When BaNH (I4mm) is calculated with HSE06, on the structure from r2SCAN, the electronic permittivity in HSE06 is 4.23.

When γ-TeO2 (P212121) is calculated with HSE06, on the structure from r2SCAN, the electronic permittivity in HSE06 is 4.33. Experimentally, TeO2 (alpha, tetragonal paratellurite, P41212) has an electronic permittivity of 5.38 (single crystal, along c, 300 K, FT-IR reflectance).